Cu3Au-type Ag$_3$Au by PBEsol -> lowest ω$_{opt}$(Γ) (< 0 if imaginary) 104.6 cm⁻¹
WMo3 (space group P2/m), +1.5% uniaxial strain along [100] by PET-OMat-S (machine-learned potential) -> elastic strain energy 2.919 meV atom⁻¹, applied uniaxial stress (σ > 0 for tension) 3.855 GPa
trigonal GaAlSeS (space group P3m1) by MACE-MPA-0+D3(BJ) (machine-learned potential) (remark: without LO-TO splitting) -> ω$_{max}$(Γ) 422 cm⁻¹
trigonal HfZr$_3$V$_2$N$_6$ (space group P$\bar{3}$m1) by MACE-MPA-0 (machine-learned potential) -> G$_{VRH}$ 108.4 GPa, E$_{VRH}$ 280.5 GPa, c$_{11}$ 382.3 GPa, c$_{12}$ 115.1 GPa, c$_{13}$ 150.7 GPa, c$_{33}$ 453.0 GPa
hexagonal RuAl$_5$Cu (space group P$\bar{6}$m2) by r²SCAN -> mean density of states in a window of roughly ±0.4 eV centred on E$_F$ 0.406 states/eV per atom
tetragonal FeCo$_2$Cu (space group P4/mmm) by EAM (force field) -> G$_{VRH}$ 52.08 GPa, E$_{VRH}$ 139.4 GPa, c$_{11}$ 171.4 GPa, c$_{12}$ 131.7 GPa, c$_{13}$ 128.7 GPa, c$_{33}$ 171.1 GPa
monoclinic BaSb$_2$ (space group P2$_1$/m) by r²SCAN -> V/N 36.2 Å^3/atom
tetragonal HfZrC$_2$ (space group P4/mmm) by PBE -> mean density of states in a window of roughly ±0.2 eV centred on E$_F$ 0.143 states/eV per atom
orthorhombic GeSi$_2$C$_3$ (space group Imm2) by PBE -> mean density of states in a window of roughly ±0.2 eV centred on E$_F$ 0.235 states/eV per atom
monoclinic Mn$_{10}$Fe$_2$InGa$_3$ (space group Pm) by PBE -> V/N 12.6 Å^3/atom
monoclinic Sc$_3$Al$_2$N$_5$ (space group C2/m) by PET-OMAD-S (machine-learned potential) -> lowest ω$_{opt}$(Γ) (< 0 if imaginary) 189.4 cm⁻¹
cubic MnGa (space group Pm$\bar{3}$m) by r²SCAN (remark: not the ground state) -> magnetic moment 0.00 Bohr magnetons per atom
FeB-type TiSi (space group Pnma), +1% uniaxial strain along [001] by MACE-MPA-0 (machine-learned potential) -> elastic strain energy 1.047 meV atom⁻¹, applied uniaxial stress (σ > 0 for tension) 2.307 GPa
Al2AsSb (space group R3m), +1.6% biaxial strain in the (0001) plane by PBE (remark: doubtful: the gap is so narrow that the bands may be inverted) -> hole effective mass m$_h$* harmonically averaged over directions 0.160 m_e
AgCuNiSn (space group Pmm2) by PW91 -> mean density of states in a window of roughly ±0.2 eV centred on E$_F$ 0.410 states/eV per atom
WZ indium(III) arsenide, -1% biaxial strain in the (0001) plane by PET-OMat-S+D3(BJ) (machine-learned potential) -> elastic strain energy 2.060 meV atom⁻¹, direction-averaged in-plane stress σ$_{ip}$ (positive for tension) -1.165 GPa
CaCdS2O8 (space group Amm2), -1.2% uniaxial strain along [100] by PBEsol (remark: doubtful) -> hole effective mass m$_h$* harmonically averaged over directions 3.040 m_e
tetragonal Ga$_2$Te$_5$ (digallium pentatelluride) (space group I4/m) by RPBE -> G$_{VRH}$ 14.05 GPa, E$_{VRH}$ 32.03 GPa, c$_{11}$ 31.18 GPa, c$_{12}$ -4.05 GPa, c$_{13}$ 10.76 GPa
wurtzite InSb (space group P63mc), +0.75% uniaxial strain along [1-100] by LDA -> V/N 33.9 Å^3/atom [lab value: unstrained InSb (F-43m): volume 34.12 Å³/atom (diffraction)]
tetragonal GeSi$_5$ (space group I$\bar{4}$m2), -1.5% biaxial strain in the (001) plane by Tersoff (force field) -> V/N 20.1 Å^3/atom
orthorhombic TiNbRu$_4$IrAl$_3$ (space group Amm2), -2.25% biaxial strain in the (100) plane, other dimensions held by PBEsol (remark: doubtful) -> mean density of states in a window of roughly ±0.2 eV centred on E$_F$ 0.389 states/eV per atom
cubic Na$_3$LiBr$_4$ (space group P$\bar{4}$3m) by PBEsol -> V/N 32.0 Å^3/atom
cubic perovskite strontium titanium oxide, -0.75% biaxial strain in the (001) plane by HSE06 -> calculated VBM–CBM gap 3.33 eV [lab value: unstrained SrTiO3 (Pm-3m): band gap 3.22 eV (ellipsometry)]
hexagonal TaNbC$_2$ (space group P$\bar{6}$), at 2.5 GPa by PBE -> change in cell volume -1.050 %
trigonal HfRuN$_2$ (space group P3m1) by PET-OMat-S (machine-learned potential) -> lowest ω$_{opt}$(Γ) (< 0 if imaginary) -90.57 cm⁻¹
trigonal Hf$_2$TiSe$_4$Te$_2$ (space group P3m1), +0.8% biaxial strain in the (0001) plane by r2SCAN+D3(BJ) -> cell parameter a 3.782 Å, c lattice constant 19.04 Å, mass density 6.874 g/cc, avg. NN distance r$_{NN}$ 2.677 Å, shortest Ti–neighbor distance in the first coordination shell 2.558 Å, d$_{max}$ from Ti to its first coordination shell 2.811 Å
orthorhombic Gd$_{11}$Pd$_4$Zn$_9$ (space group Cmmm) by PBE+U -> V/N 23.0 Å^3/atom
GeS (germanium(II) sulfide), two-dimensional structure, on the lattice of GeSe by PBE+SOC -> ionization potential 5.24 eV
monoclinic Si$_2$GeSb$_4$ (space group P2$_1$/m) by SCAN -> mean density of states in a window of roughly ±0.4 eV centred on E$_F$ 0.333 states/eV per atom
rhombohedral Mg$_5$Zn$_2$O$_7$ (space group R$\bar{3}$m) by SevenNet-l3i5 (machine-learned potential) -> bulk modulus 150 GPa
monoclinic Th$_2$P$_2$SeS (space group P2$_1$/m), at 3 GPa by PBEsol -> V/N 21.0 Å^3/atom
tetragonal CaPd$_2$Ge$_2$ (space group I4/mmm), on the lattice of CaNi2Ge2 by PBEsol -> calculated VBM–CBM gap 0.00 eV [lab value: unstrained CaPd2Ge2 (I4/mmm): band gap 0 eV (a metal, no gap)]